Simulation summary

Q: What does DFT-LDA give for LiAgTaNbO6 in R3?
A: The calculated E_gap is 1.94 eV.

Task: estimate the HSE result for As2 Rb1 Ta1 in I-42d.
Answer: calculated E_gap 0.68 eV

Task: estimate the HSE result for SnGeSeTe in P21/m (+1% uniaxial strain along [010]) (remark: doubtful: the step to a band edge, which was taken from another method's bands, may not hold here).
Answer: calculated E_gap 0.80 eV

Q: What does HSE give for Al1 Ga1 Te3 in Cc?
A: The calculated E_gap is 1.62 eV.

Q: What does HSE12s give for S2 Se2 W1 Zr1 in P3m1 (biaxially strained by +0.8% in the (0001) plane)?
A: The calculated E_gap is 0.00 eV.

Task: estimate the HSE result for In1 Mg1 Zr2 in P4/mmm.
Answer: calculated E_gap 0.00 eV

Q: What does vdW-DF3-opt2 give for Co1 O2 Pt1 in R-3m (external pressure of 15 GPa)?
A: The calculated E_gap is 0.00 eV.
As measured, Co1 O2 Pt1 (delafossite 3R, R-3m) at ambient pressure has a band gap of 0 eV (metallic, no gap).

Task: estimate the AM05 result for In1 Lu1 Mg1 Sc1 in F-43m (cell parameters taken from MgLaScIn).
Answer: calculated E_gap 0.00 eV